Calculated properties

| Crystal | Symmetry | System | expt. | Theory | Remark | Result |
|---|---|---|---|---|---|---|
| W₄Al₂MgSi₆N₁₆ | P6̄m2, No. 187 | temperature: 300 | - | Boltzmann equation in PET-MAD, on a structure that the potential relaxed and DFT didn't | - | average κL at room temperature (MLIP, BTE) 52.55 W/(m·K); average isotopically pure lattice thermal conductivity at room temperature (BTE, machine-learning potential) 56.20 W/(m·K); average phonon broadening relative to mode frequency at room temperature from the BTE with a machine-learning force field 0.35 %; relative coherence contribution to the lattice thermal conductivity at room temperature (BTE, machine-learned potential) 0.83 %; 4ph share of the total scattering rate of heat-carrying phonons at room temperature (phonon BTE with an ML potential) 2.0 %; phonon mean free path at 50% cumulative lattice thermal conductivity at room temperature (BTE, machine-learning potential) 169.9 nm |
| CsInTeBr2O3 | P-1 | temperature: 300 | - | Boltzmann equation in PET-MAD, on a structure that the potential relaxed and DFT didn't | - | average κL at room temperature (MLIP, BTE) 0.46 W/(m·K); κL along the highest-κL direction (BTE, MLIP, 300 K) 0.63 W/(m·K); Boltzmann-transport lattice thermal conductivity κl along the poorest-conducting direction at room temperature from a machine-learned force field 0.29 W/(m·K); max/min LTC anisotropy at room temperature (MLIP-BTE) 2.16; average isotopically pure lattice thermal conductivity at room temperature (BTE, machine-learning potential) 0.46 W/(m·K); average phonon broadening relative to mode frequency at room temperature from the BTE with a machine-learning force field 6.84 % |
| ZnBe2Te3 | P3m1 | temperature: 300 | - | Boltzmann equation in PET-MAD, on a structure that the potential relaxed and DFT didn't | - | average κL at room temperature (MLIP, BTE) 24.51 W/(m·K); κL along the highest-κL direction (BTE, MLIP, 300 K) 26.91 W/(m·K); Boltzmann-transport lattice thermal conductivity κl along the poorest-conducting direction at room temperature from a machine-learned force field 19.72 W/(m·K); max/min LTC anisotropy at room temperature (MLIP-BTE) 1.36; average isotopically pure lattice thermal conductivity at room temperature (BTE, machine-learning potential) 27.39 W/(m·K); average phonon broadening relative to mode frequency at room temperature from the BTE with a machine-learning force field 0.60 % |
| Lu₃GeB₂AsO₁₂ | R3, No. 146 | temperature: 300 | - | Boltzmann equation in PET-MAD, on a structure that the potential relaxed and DFT didn't | - | average κL at room temperature (MLIP, BTE) 6.83 W/(m·K); κL along the highest-κL direction (BTE, MLIP, 300 K) 7.51 W/(m·K); Boltzmann-transport lattice thermal conductivity κl along the poorest-conducting direction at room temperature from a machine-learned force field 5.49 W/(m·K); max/min LTC anisotropy at room temperature (MLIP-BTE) 1.37; average isotopically pure lattice thermal conductivity at room temperature (BTE, machine-learning potential) 6.87 W/(m·K); average phonon broadening relative to mode frequency at room temperature from the BTE with a machine-learning force field 1.24 % |
| VMg₄O₅ | R3̄m, No. 166 | temperature: 300 | - | Boltzmann equation in PET-OMat, on a structure that the potential relaxed and DFT didn't | - | average κL at room temperature (MLIP, BTE) 18.40 W/(m·K); κL along the highest-κL direction (BTE, MLIP, 300 K) 20.21 W/(m·K); Boltzmann-transport lattice thermal conductivity κl along the poorest-conducting direction at room temperature from a machine-learned force field 14.77 W/(m·K); max/min LTC anisotropy at room temperature (MLIP-BTE) 1.37; average isotopically pure lattice thermal conductivity at room temperature (BTE, machine-learning potential) 20.00 W/(m·K); 4ph share of the total scattering rate of heat-carrying phonons at room temperature (phonon BTE with an ML potential) 11.4 % |
| HgCd3Sb4AsP3 | P21 | temperature: 300 | - | Boltzmann equation in PET-MAD, on a structure that the potential relaxed and DFT didn't | - | average κL at room temperature (MLIP, BTE) 1.00 W/(m·K); κL along the highest-κL direction (BTE, MLIP, 300 K) 1.05 W/(m·K); Boltzmann-transport lattice thermal conductivity κl along the poorest-conducting direction at room temperature from a machine-learned force field 0.95 W/(m·K); max/min LTC anisotropy at room temperature (MLIP-BTE) 1.11; average isotopically pure lattice thermal conductivity at room temperature (BTE, machine-learning potential) 1.00 W/(m·K); average phonon broadening relative to mode frequency at room temperature from the BTE with a machine-learning force field 2.14 % |
| CuNi₄Ti₂Zr₂ScGe₅ | R3m, No. 160 | temperature: 300 | - | Boltzmann equation in PET-MAD, on a structure that the potential relaxed and DFT didn't | - | average κL at room temperature (MLIP, BTE) 8.78 W/(m·K); κL along the highest-κL direction (BTE, MLIP, 300 K) 9.75 W/(m·K); Boltzmann-transport lattice thermal conductivity κl along the poorest-conducting direction at room temperature from a machine-learned force field 6.82 W/(m·K); max/min LTC anisotropy at room temperature (MLIP-BTE) 1.43; average isotopically pure lattice thermal conductivity at room temperature (BTE, machine-learning potential) 9.11 W/(m·K); average phonon broadening relative to mode frequency at room temperature from the BTE with a machine-learning force field 0.71 % |
| Ba₃Si₄S | I4/mcm, No. 140 | temperature: 300 | - | Boltzmann equation in PET-MAD, on a structure that the potential relaxed and DFT didn't | - | average κL at room temperature (MLIP, BTE) 1.86 W/(m·K); κL along the highest-κL direction (BTE, MLIP, 300 K) 1.93 W/(m·K); Boltzmann-transport lattice thermal conductivity κl along the poorest-conducting direction at room temperature from a machine-learned force field 1.83 W/(m·K); max/min LTC anisotropy at room temperature (MLIP-BTE) 1.06; average isotopically pure lattice thermal conductivity at room temperature (BTE, machine-learning potential) 1.88 W/(m·K); average phonon broadening relative to mode frequency at room temperature from the BTE with a machine-learning force field 2.39 % |
| zircon-type hafnium silicate | - | temperature: 300 | thermal conductivity 11 W/(m K) (polycrystal, 295 K) | Boltzmann equation in PET-MAD, on a structure that the potential relaxed and DFT didn't | - | average κL at room temperature (MLIP, BTE) 21.54 W/(m·K); κL along the highest-κL direction (BTE, MLIP, 300 K) 26.93 W/(m·K); Boltzmann-transport lattice thermal conductivity κl along the poorest-conducting direction at room temperature from a machine-learned force field 18.84 W/(m·K); max/min LTC anisotropy at room temperature (MLIP-BTE) 1.43; average isotopically pure lattice thermal conductivity at room temperature (BTE, machine-learning potential) 21.70 W/(m·K); average phonon broadening relative to mode frequency at room temperature from the BTE with a machine-learning force field 0.95 % |
| CrAlF₆ | R3̄, No. 148 | temperature: 300 | - | Boltzmann equation in PET-OMat, on a structure that the potential relaxed and DFT didn't | without scattering by spins | average κL at room temperature (MLIP, BTE) 10.45 W/(m·K); κL along the highest-κL direction (BTE, MLIP, 300 K) 13.41 W/(m·K); Boltzmann-transport lattice thermal conductivity κl along the poorest-conducting direction at room temperature from a machine-learned force field 8.96 W/(m·K); max/min LTC anisotropy at room temperature (MLIP-BTE) 1.50; average isotopically pure lattice thermal conductivity at room temperature (BTE, machine-learning potential) 10.45 W/(m·K); lattice thermal conductivity along the a axis at room temperature from the Boltzmann transport equation with a machine learning interatomic potential 8.96 W/(m·K) |
| LuOAt | P4/nmm | temperature: 300 | - | Boltzmann equation in PET-MAD, on a structure that the potential relaxed and DFT didn't | - | average κL at room temperature (MLIP, BTE) 4.72 W/(m·K); κL along the highest-κL direction (BTE, MLIP, 300 K) 6.77 W/(m·K); Boltzmann-transport lattice thermal conductivity κl along the poorest-conducting direction at room temperature from a machine-learned force field 0.63 W/(m·K); max/min LTC anisotropy at room temperature (MLIP-BTE) 10.66; average isotopically pure lattice thermal conductivity at room temperature (BTE, machine-learning potential) 4.73 W/(m·K); average phonon broadening relative to mode frequency at room temperature from the BTE with a machine-learning force field 1.80 % |
| Ag2AuRhS4 | Pbam | temperature: 300 | - | Boltzmann equation in PET-MAD, on a structure that the potential relaxed and DFT didn't | - | average κL at room temperature (MLIP, BTE) 6.03 W/(m·K); κL along the highest-κL direction (BTE, MLIP, 300 K) 10.86 W/(m·K); Boltzmann-transport lattice thermal conductivity κl along the poorest-conducting direction at room temperature from a machine-learned force field 2.73 W/(m·K); max/min LTC anisotropy at room temperature (MLIP-BTE) 3.97; average isotopically pure lattice thermal conductivity at room temperature (BTE, machine-learning potential) 6.11 W/(m·K); average phonon broadening relative to mode frequency at room temperature from the BTE with a machine-learning force field 0.90 % |
| PdNiO₂ | Pmmm, No. 47 | temperature: 300 | - | Boltzmann equation in PET-MAD, on a structure that the potential relaxed and DFT didn't | - | average κL at room temperature (MLIP, BTE) 109.24 W/(m·K); κL along the highest-κL direction (BTE, MLIP, 300 K) 129.80 W/(m·K); Boltzmann-transport lattice thermal conductivity κl along the poorest-conducting direction at room temperature from a machine-learned force field 94.96 W/(m·K); max/min LTC anisotropy at room temperature (MLIP-BTE) 1.37; average isotopically pure lattice thermal conductivity at room temperature (BTE, machine-learning potential) 126.14 W/(m·K); average phonon broadening relative to mode frequency at room temperature from the BTE with a machine-learning force field 0.40 % |
| YCu2ScO4 | P-3m1 | temperature: 300 | - | Boltzmann equation in PET-MAD, on a structure that the potential relaxed and DFT didn't | - | average κL at room temperature (MLIP, BTE) 12.13 W/(m·K); κL along the highest-κL direction (BTE, MLIP, 300 K) 13.69 W/(m·K); Boltzmann-transport lattice thermal conductivity κl along the poorest-conducting direction at room temperature from a machine-learned force field 11.35 W/(m·K); max/min LTC anisotropy at room temperature (MLIP-BTE) 1.21; average isotopically pure lattice thermal conductivity at room temperature (BTE, machine-learning potential) 12.27 W/(m·K); average phonon broadening relative to mode frequency at room temperature from the BTE with a machine-learning force field 2.27 % |
| TaLiSe₂ | P6₃/mmc, No. 194 | temperature: 300 | - | Boltzmann equation in PET-MAD, on a structure that the potential relaxed and DFT didn't | - | average κL at room temperature (MLIP, BTE) 3.57 W/(m·K); κL along the highest-κL direction (BTE, MLIP, 300 K) 4.67 W/(m·K); Boltzmann-transport lattice thermal conductivity κl along the poorest-conducting direction at room temperature from a machine-learned force field 1.36 W/(m·K); max/min LTC anisotropy at room temperature (MLIP-BTE) 3.45; average isotopically pure lattice thermal conductivity at room temperature (BTE, machine-learning potential) 3.61 W/(m·K); average phonon broadening relative to mode frequency at room temperature from the BTE with a machine-learning force field 4.38 % |
| zinc gallate | Fd3̄m, No. 227 | temperature: 300 | thermal conductivity 22.9 W/(m K) (single crystal, 295 K, 2-omega method) | Boltzmann equation in PET-MAD, on a structure that the potential relaxed and DFT didn't | - | average κL at room temperature (MLIP, BTE) 21.23 W/(m·K); κL along the highest-κL direction (BTE, MLIP, 300 K) 21.23 W/(m·K); Boltzmann-transport lattice thermal conductivity κl along the poorest-conducting direction at room temperature from a machine-learned force field 21.23 W/(m·K); max/min LTC anisotropy at room temperature (MLIP-BTE) 1.00; average isotopically pure lattice thermal conductivity at room temperature (BTE, machine-learning potential) 21.59 W/(m·K); average phonon broadening relative to mode frequency at room temperature from the BTE with a machine-learning force field 1.60 % |
| lutetium sulfide | Immm, No. 71 | temperature: 300 | - | Boltzmann equation in PET-MAD, on a structure that the potential relaxed and DFT didn't | - | average κL at room temperature (MLIP, BTE) 9.22 W/(m·K); κL along the highest-κL direction (BTE, MLIP, 300 K) 11.68 W/(m·K); Boltzmann-transport lattice thermal conductivity κl along the poorest-conducting direction at room temperature from a machine-learned force field 5.49 W/(m·K); max/min LTC anisotropy at room temperature (MLIP-BTE) 2.13; average isotopically pure lattice thermal conductivity at room temperature (BTE, machine-learning potential) 9.27 W/(m·K); average phonon broadening relative to mode frequency at room temperature from the BTE with a machine-learning force field 1.28 % |
| Sr2ZnSb2 | Cmc21 | temperature: 300 | Sr2ZnSb2 (P63/mmc): thermal conductivity 0.63 W/(m K) (polycrystal, 280 K, less the electrons' part, PPMS four-probe thermal transport) | Boltzmann equation in PET-MAD, on a structure that the potential relaxed and DFT didn't | - | average κL at room temperature (MLIP, BTE) 1.05 W/(m·K); κL along the highest-κL direction (BTE, MLIP, 300 K) 1.47 W/(m·K); Boltzmann-transport lattice thermal conductivity κl along the poorest-conducting direction at room temperature from a machine-learned force field 0.71 W/(m·K); max/min LTC anisotropy at room temperature (MLIP-BTE) 2.07; average isotopically pure lattice thermal conductivity at room temperature (BTE, machine-learning potential) 1.06 W/(m·K); average phonon broadening relative to mode frequency at room temperature from the BTE with a machine-learning force field 3.04 % |
| PdNiAg₃NaO₆ | R3c, No. 161 | temperature: 300 | - | Boltzmann equation in PET-MAD, on a structure that the potential relaxed and DFT didn't | - | average κL at room temperature (MLIP, BTE) 7.89 W/(m·K); κL along the highest-κL direction (BTE, MLIP, 300 K) 9.34 W/(m·K); Boltzmann-transport lattice thermal conductivity κl along the poorest-conducting direction at room temperature from a machine-learned force field 7.17 W/(m·K); max/min LTC anisotropy at room temperature (MLIP-BTE) 1.30; average isotopically pure lattice thermal conductivity at room temperature (BTE, machine-learning potential) 8.04 W/(m·K); average phonon broadening relative to mode frequency at room temperature from the BTE with a machine-learning force field 1.30 % |
| Cs3CuSiTe4 | P212121 | temperature: 300 | - | Boltzmann equation in PET-MAD, on a structure that the potential relaxed and DFT didn't | - | average κL at room temperature (MLIP, BTE) 0.25 W/(m·K); κL along the highest-κL direction (BTE, MLIP, 300 K) 0.27 W/(m·K); Boltzmann-transport lattice thermal conductivity κl along the poorest-conducting direction at room temperature from a machine-learned force field 0.23 W/(m·K); max/min LTC anisotropy at room temperature (MLIP-BTE) 1.16; average isotopically pure lattice thermal conductivity at room temperature (BTE, machine-learning potential) 0.25 W/(m·K); average phonon broadening relative to mode frequency at room temperature from the BTE with a machine-learning force field 5.45 % |
| MgSi8C8 | P-3m1 | temperature: 300 | - | Boltzmann equation in PET-MAD, on a structure that the potential relaxed and DFT didn't | - | average κL at room temperature (MLIP, BTE) 110.33 W/(m·K); κL along the highest-κL direction (BTE, MLIP, 300 K) 137.97 W/(m·K); Boltzmann-transport lattice thermal conductivity κl along the poorest-conducting direction at room temperature from a machine-learned force field 55.06 W/(m·K); max/min LTC anisotropy at room temperature (MLIP-BTE) 2.51; average isotopically pure lattice thermal conductivity at room temperature (BTE, machine-learning potential) 126.40 W/(m·K); average phonon broadening relative to mode frequency at room temperature from the BTE with a machine-learning force field 0.25 % |
| Be₂W₂C₃ | P6₃/mmc, No. 194 | temperature: 300 | - | Boltzmann equation in PET-MAD, on a structure that the potential relaxed and DFT didn't | without scattering by electrons; metallic, and in good metals electrons carry most of the heat; the lattice part leaves out scattering by electrons, so may be too high | average κL at room temperature (MLIP, BTE) 67.14 W/(m·K); κL along the highest-κL direction (BTE, MLIP, 300 K) 86.32 W/(m·K); Boltzmann-transport lattice thermal conductivity κl along the poorest-conducting direction at room temperature from a machine-learned force field 28.76 W/(m·K); max/min LTC anisotropy at room temperature (MLIP-BTE) 3.00; average isotopically pure lattice thermal conductivity at room temperature (BTE, machine-learning potential) 73.31 W/(m·K); lattice thermal conductivity along the a axis at room temperature from the Boltzmann transport equation with a machine learning interatomic potential 86.32 W/(m·K) |
| copper(II) tantalate | P2₁/c, No. 14 | temperature: 300 | - | Boltzmann equation in PET-OMat, on a structure that the potential relaxed and DFT didn't | - | average κL at room temperature (MLIP, BTE) 3.44 W/(m·K); κL along the highest-κL direction (BTE, MLIP, 300 K) 3.77 W/(m·K); Boltzmann-transport lattice thermal conductivity κl along the poorest-conducting direction at room temperature from a machine-learned force field 2.85 W/(m·K); max/min LTC anisotropy at room temperature (MLIP-BTE) 1.32; average isotopically pure lattice thermal conductivity at room temperature (BTE, machine-learning potential) 3.45 W/(m·K); average phonon broadening relative to mode frequency at room temperature from the BTE with a machine-learning force field 3.87 % |
| YZnAsO | R-3m | temperature: 300 | - | Boltzmann equation in PET-MAD, on a structure that the potential relaxed and DFT didn't | - | average κL at room temperature (MLIP, BTE) 5.41 W/(m·K); κL along the highest-κL direction (BTE, MLIP, 300 K) 6.08 W/(m·K); Boltzmann-transport lattice thermal conductivity κl along the poorest-conducting direction at room temperature from a machine-learned force field 4.06 W/(m·K); max/min LTC anisotropy at room temperature (MLIP-BTE) 1.50; average isotopically pure lattice thermal conductivity at room temperature (BTE, machine-learning potential) 5.46 W/(m·K); average phonon broadening relative to mode frequency at room temperature from the BTE with a machine-learning force field 2.70 % |
| In₂La₂BaO₇ | P4₂/mnm, No. 136 | temperature: 300 | - | Boltzmann equation in PET-MAD, on a structure that the potential relaxed and DFT didn't | - | average κL at room temperature (MLIP, BTE) 2.19 W/(m·K); κL along the highest-κL direction (BTE, MLIP, 300 K) 2.28 W/(m·K); Boltzmann-transport lattice thermal conductivity κl along the poorest-conducting direction at room temperature from a machine-learned force field 2.01 W/(m·K); max/min LTC anisotropy at room temperature (MLIP-BTE) 1.13; average isotopically pure lattice thermal conductivity at room temperature (BTE, machine-learning potential) 2.19 W/(m·K); average phonon broadening relative to mode frequency at room temperature from the BTE with a machine-learning force field 4.53 % |
| TiZrHf₂HgSr₃O₁₂ | P1, No. 1 | temperature: 300 | - | Boltzmann equation in PET-MAD, on a structure that the potential relaxed and DFT didn't | - | average κL at room temperature (MLIP, BTE) 1.58 W/(m·K); κL along the highest-κL direction (BTE, MLIP, 300 K) 1.66 W/(m·K); Boltzmann-transport lattice thermal conductivity κl along the poorest-conducting direction at room temperature from a machine-learned force field 1.50 W/(m·K); max/min LTC anisotropy at room temperature (MLIP-BTE) 1.11; average isotopically pure lattice thermal conductivity at room temperature (BTE, machine-learning potential) 1.58 W/(m·K); average phonon broadening relative to mode frequency at room temperature from the BTE with a machine-learning force field 4.27 % |
| SnMgAg₂Te₄ | I4̄, No. 82 | temperature: 300 | - | Boltzmann equation in PET-MAD, on a structure that the potential relaxed and DFT didn't | - | average κL at room temperature (MLIP, BTE) 1.28 W/(m·K); κL along the highest-κL direction (BTE, MLIP, 300 K) 1.31 W/(m·K); Boltzmann-transport lattice thermal conductivity κl along the poorest-conducting direction at room temperature from a machine-learned force field 1.23 W/(m·K); max/min LTC anisotropy at room temperature (MLIP-BTE) 1.06; average isotopically pure lattice thermal conductivity at room temperature (BTE, machine-learning potential) 1.29 W/(m·K); average phonon broadening relative to mode frequency at room temperature from the BTE with a machine-learning force field 3.94 % |
| Zn2HfSn2O8 | Pnnm | temperature: 300 | - | Boltzmann equation in PET-MAD, on a structure that the potential relaxed and DFT didn't | - | average κL at room temperature (MLIP, BTE) 12.59 W/(m·K); average isotopically pure lattice thermal conductivity at room temperature (BTE, machine-learning potential) 12.99 W/(m·K); average phonon broadening relative to mode frequency at room temperature from the BTE with a machine-learning force field 1.20 %; relative coherence contribution to the lattice thermal conductivity at room temperature (BTE, machine-learned potential) 3.25 %; 4ph share of the total scattering rate of heat-carrying phonons at room temperature (phonon BTE with an ML potential) 4.5 %; phonon mean free path at 50% cumulative lattice thermal conductivity at room temperature (BTE, machine-learning potential) 70.0 nm |
| ZnAlAsSe | Pmm2 | temperature: 300, grain: 20 | - | Boltzmann equation in PET-MAD, on a structure that the potential relaxed and DFT didn't | - | average κL at room temperature (MLIP, BTE) 17.89 W/(m·K); κL along the highest-κL direction (BTE, MLIP, 300 K) 21.53 W/(m·K); Boltzmann-transport lattice thermal conductivity κl along the poorest-conducting direction at room temperature from a machine-learned force field 14.66 W/(m·K); max/min LTC anisotropy at room temperature (MLIP-BTE) 1.47; average isotopically pure lattice thermal conductivity at room temperature (BTE, machine-learning potential) 18.38 W/(m·K); average phonon broadening relative to mode frequency at room temperature from the BTE with a machine-learning force field 1.01 % |
| Hf₄Zr₆Rh₉AuGe₂Bi₈ | P4̄, No. 81 | temperature: 300 | - | Boltzmann equation in PET-MAD, on a structure that the potential relaxed and DFT didn't | - | average κL at room temperature (MLIP, BTE) 4.66 W/(m·K); κL along the highest-κL direction (BTE, MLIP, 300 K) 5.36 W/(m·K); Boltzmann-transport lattice thermal conductivity κl along the poorest-conducting direction at room temperature from a machine-learned force field 4.31 W/(m·K); max/min LTC anisotropy at room temperature (MLIP-BTE) 1.24; average isotopically pure lattice thermal conductivity at room temperature (BTE, machine-learning potential) 4.67 W/(m·K); average phonon broadening relative to mode frequency at room temperature from the BTE with a machine-learning force field 0.66 % |
| copper pyrovanadate | Fdd2, No. 43 | temperature: 300 | - | Boltzmann equation in PET-OMat, on a structure that the potential relaxed and DFT didn't | - | average κL at room temperature (MLIP, BTE) 1.89 W/(m·K); κL along the highest-κL direction (BTE, MLIP, 300 K) 2.49 W/(m·K); Boltzmann-transport lattice thermal conductivity κl along the poorest-conducting direction at room temperature from a machine-learned force field 1.52 W/(m·K); max/min LTC anisotropy at room temperature (MLIP-BTE) 1.64; average isotopically pure lattice thermal conductivity at room temperature (BTE, machine-learning potential) 1.90 W/(m·K); average phonon broadening relative to mode frequency at room temperature from the BTE with a machine-learning force field 4.19 % |
| CuBiBaTe₃ | Pnma, No. 62 | temperature: 300 | - | Boltzmann equation in PET-MAD, on a structure that the potential relaxed and DFT didn't | - | average κL at room temperature (MLIP, BTE) 0.74 W/(m·K); κL along the highest-κL direction (BTE, MLIP, 300 K) 1.07 W/(m·K); Boltzmann-transport lattice thermal conductivity κl along the poorest-conducting direction at room temperature from a machine-learned force field 0.51 W/(m·K); max/min LTC anisotropy at room temperature (MLIP-BTE) 2.08; average isotopically pure lattice thermal conductivity at room temperature (BTE, machine-learning potential) 0.75 W/(m·K); average phonon broadening relative to mode frequency at room temperature from the BTE with a machine-learning force field 4.62 % |